Simulation summary

crystal, symmetry, system, method, result, measured
rock-salt SrS, Fm-3m, at 8 GPa, PBEsol, mean lattice thermal conductivity at 300 K 30.52 W/(m K); mean lattice thermal conductivity at 300 K with a single isotope of each element 31.09 W/(m K), -
Cu-Al compound CuAl, Pmmn, -, MACE-MPA-0 (machine-learned potential), volume 13.6 Å³ per atom, CuAl (C2/m): volume = 14.03 Å³/atom (diffraction)
indium aluminum nitride (In2AlN3), P3m1, -, MACE-MPA-0 (machine-learned potential), volume 14.2 Å³ per atom, -
Nb-Mo compound NbMo, P4/nmm, superlattice with a 4 + 4 repeat, PBEsol, density 9.608 g/cm³; mean distance to the nearest neighbour 2.752 Å; lattice constant a 3.182 Å; lattice constant c 12.90 Å; mean distance from Mo to its 8 nearest neighbours 2.738 Å; mean distance from Nb to its 8 nearest neighbours 2.799 Å, -